{"compound": "tetragonal TiSn2O4", "space_group": "P4_2/mbc, No. 135", "system": "+3% uniaxial strain along [110], other dimensions held", "method": "DD-RSH-CAM", "calculated band gap [eV]": 2.49, "expt.": "TiSn2O4 (P42/mbc): optical gap 1.5 eV (roughly, the onset of the photovoltage, at an unstated temperature, by surface photovoltage spectroscopy, on a powder)"}
{"compound": "triclinic In2Ca2SrAs4", "space_group": "P-1, No. 2", "system": "C2/m order", "method": "HSE", "calculated band gap [eV]": 0.92}
{"compound": "SnSi5N8", "space_group": "Pm", "system": "+4.5% shear strain between [010] and [001]", "method": "DD-RSH-CAM", "remark": "doubtful: differences from other cells or methods may come from unequal k-meshes, smearings or other settings", "calculated band gap [eV]": 5.47}
{"compound": "Zn2Hg2SSe3", "space_group": "P3m1", "system": "+0.8% biaxial strain in the (0001) plane", "method": "r2SCAN+rVV10", "calculated band gap [eV]": 0.25}
{"compound": "Sc2Rh4Au2B", "space_group": "I4/mmm", "method": "LDA", "calculated band gap [eV]": 0.00}
{"compound": "tetragonal Ti2YB2", "space_group": "I4/mmm, No. 139", "system": "on the lattice of LaTi2B2", "method": "revTPSS", "calculated band gap [eV]": 0.00}
{"compound": "rhombohedral Zr3Si3N8", "space_group": "R3, No. 146", "method": "HSE", "calculated band gap [eV]": 3.61}
{"compound": "rhombohedral Al3In2P5", "space_group": "R3m, No. 160", "system": "+1.5% biaxial strain in the (10-10) plane", "method": "r²SCAN", "calculated band gap [eV]": 1.29}
{"compound": "hexagonal InB2N3", "space_group": "P6_3/m, No. 176", "method": "rVV10", "calculated band gap [eV]": 2.11}
{"compound": "orthorhombic SnCdPbSe3", "space_group": "Imm2, No. 44", "method": "HSE", "calculated band gap [eV]": 0.36}
{"compound": "4H-GeC", "space_group": "P63mc", "system": "-1.5% uniaxial strain along [0001]", "method": "GW (G0W0 from PBEsol)", "calculated band gap [eV]": 2.79}
{"compound": "triclinic K2H4CoS2O10", "space_group": "P-1, No. 2", "method": "HSE", "calculated band gap [eV]": 4.88}
{"compound": "orthorhombic GaIn2S", "space_group": "Cmcm, No. 63", "method": "HSE", "calculated band gap [eV]": 0.00}
{"compound": "rhombohedral AlCo8Nb2Ta", "space_group": "R3m, No. 160", "system": "+0.5% uniaxial strain along [0001]", "method": "GGA-PBEsol", "calculated band gap [eV]": 0.00}
{"compound": "tetragonal NpOSe", "space_group": "P4/nmm, No. 129", "system": "+2.4% uniaxial strain along [100], other dimensions held", "method": "PBEsol+SOC", "remark": "doubtful", "calculated band gap [eV]": 0.00}
{"compound": "Ru3Al2Co7", "space_group": "P3m1", "method": "PBEsol+DMFT", "calculated band gap [eV]": 0.00}
{"compound": "mitrofanovite Pt3Te4", "space_group": "R-3m", "system": "at 0.5 GPa", "method": "r²SCAN", "calculated band gap [eV]": 0.00, "expt.": "Pt3Te4 (trigonal layered mitrofanovite, R-3m) at ambient pressure: band gap 0 eV (metallic, no gap)"}
{"compound": "trigonal Al5CuIrTi", "space_group": "P3m1, No. 156", "system": "+3% biaxial strain in the (0001) plane", "method": "r²SCAN", "calculated band gap [eV]": 0.00}
{"compound": "CdCoF5", "space_group": "Immm", "system": "+3.6% shear strain between [010] and [001]", "method": "HSE", "calculated band gap [eV]": 3.46}
{"compound": "K2AgCoCl6", "space_group": "P-3m1", "method": "r²SCAN", "calculated band gap [eV]": 1.18}
{"compound": "wurtz-stannite ZnCu2SiS4", "system": "+1.5% uniaxial strain along [001], other dimensions held", "method": "DD-r2SCANH", "calculated band gap [eV]": 2.72, "expt.": "unstrained ZnCu2SiS4 (orthorhombic wurtz-stannite, Pmn21): optical gap 3.25 eV (optical band edge)"}
{"compound": "epsilon-MoO3", "system": "+3% uniaxial strain along [100]", "method": "r²SCAN", "calculated band gap [eV]": 2.79, "expt.": "unstrained MoO3 (Pnma): band gap 2.9 eV (crystalline)"}
{"compound": "orthorhombic SnAlLiSc", "space_group": "Pmmm, No. 47", "method": "HSE12s", "calculated band gap [eV]": 0.00}
{"compound": "triclinic WCuO4", "space_group": "P-1, No. 2", "method": "GGA-PBEsol", "calculated band gap [eV]": 0.00, "expt.": "band gap 2.3 eV"}
{"compound": "HfPtGe", "space_group": "Pnma", "system": "+1.5% biaxial strain in the (010) plane", "method": "HSE", "calculated band gap [eV]": 0.00}
{"compound": "triclinic C9H9ClN2O2", "space_group": "P-1, No. 2", "method": "OFR2", "calculated band gap [eV]": 2.45}
{"compound": "CrIr2", "space_group": "Cm", "method": "vdW-DF3-opt2", "calculated band gap [eV]": 0.00}
{"compound": "GaAl3P2Sb2", "space_group": "Amm2", "system": "-3% uniaxial strain along [001]", "method": "r2SCAN+D3(BJ)", "calculated band gap [eV]": 0.83}
{"compound": "CoCl3", "space_group": "C2/m", "method": "GW (G0W0 from HSE06)", "calculated band gap [eV]": 4.46}
{"compound": "tetragonal Sn4GeTe5", "space_group": "I4, No. 79", "system": "+2% biaxial strain in the (001) plane", "method": "r²SCAN", "calculated band gap [eV]": 0.69}
{"compound": "ThCr2Si2-type Co2ScSi2", "method": "PBEsol+DMFT", "calculated band gap [eV]": 0.00}
{"compound": "tetragonal NbRb3O4", "space_group": "I-42m, No. 121", "method": "GW (G0W0 from PBEsol)", "calculated band gap [eV]": 5.03}